Within PBE, monoclinic Ge2MnMo (P2_1, monoclinic) ((001) in-plane biaxial strain of +1%) is found to have a magnetic moment per atom of 0.6 Bohr magnetons per atom.

NiIn2S4 (Fd-3m) was studied in PBEsol, where its magnetic moment per atom equals 0.2 Bohr magnetons per atom.

tetragonal FeNi (P4/mmm, tetragonal) (at the lattice parameters of FePt) was studied in BLYP, where its magnetic moment per atom equals 1.7 Bohr magnetons per atom. As measured, unstrained Fe0.5Ni0.5 (alloy, Fm-3m) has a saturation moment per atom of 1.56 μB (single crystal, 300 K, disordered, volume magnetization).

monoclinic CrLiS2 (C2/m, monoclinic) (+0.5% [001] uniaxial strain) was studied in r²SCAN, where its magnetic moment per atom equals 0.0 Bohr magnetons per atom.

Within PBE, tetragonal FeO6Sr2V (P4/mmm, tetragonal) (at 16 GPa) is found to have a magnetic moment per atom of 0.3 Bohr magnetons per atom.

Within LAK, rhombohedral FeNi3 (R-3m, rhombohedral) is found to have a magnetic moment per atom of 1.3 Bohr magnetons per atom. As measured, Fe0.25Ni0.75 (Pm-3m) has a saturation moment per atom of 1.22 μB (single crystal, 300 K, atomically ordered, volume magnetization).

tetragonal Co3Fe4Ni (I4/mmm, tetragonal) ((100) in-plane biaxial strain of +2.4%) was studied in LDA (VWN), where its magnetic moment per atom equals 2.1 Bohr magnetons per atom.

Within PBEsol, orthorhombic FeGe2 (Fmmm, orthorhombic) ((110) in-plane biaxial strain of -2%) is found to have a magnetic moment per atom of 0.0 Bohr magnetons per atom.

tetragonal F4LiV (I4_1md, tetragonal) ((100) in-plane biaxial strain of +2.4%) was studied in PBEsol, where its magnetic moment per atom equals 0.3 Bohr magnetons per atom.

Within PBE0, NaY2FeO6 (R-3) is found to have a magnetic moment per atom of 0.3 Bohr magnetons per atom.

Within r²SCAN, half-Heusler MnPtSb is found to have a magnetic moment per atom of 1.4 Bohr magnetons per atom. Experiment gives it a saturation moment per atom of 1.38 μB (C1b).

Within optB88-vdW, orthorhombic BrCrS (Pmmn, orthorhombic) (↑↓↑↓ spin stacking of (010) planes) is found to have a magnetic moment per atom of 0.0 Bohr magnetons per atom. As measured, BrCrS (orthorhombic layered van der Waals, Pmmn) has a saturation moment per atom of 0.9167 μB (single crystal, in a saturating field, magnetization).

Within PBEsol, cubic Ni3Pd (Fm-3m, cubic) (at 8 GPa) is found to have a magnetic moment per atom of 0.5 Bohr magnetons per atom. Experiment gives Ni0.75Pd0.25 (alloy, Fm-3m) at ambient pressure a saturation moment per atom of 0.59 μB.

Within r²SCAN, hexagonal AlCo6Ta (P-6m2, hexagonal) is found to have a magnetic moment per atom of 0.8 Bohr magnetons per atom.

Within PBE, triclinic O8V3W (P1, triclinic) is found to have a magnetic moment per atom of 0.4 Bohr magnetons per atom.

Within PBEsol, tetragonal Fe3Mn (P4/mmm, tetragonal) (under biaxial strain of +3% in the (100) plane, other dimensions fixed) is found to have a magnetic moment per atom of 1.9 Bohr magnetons per atom.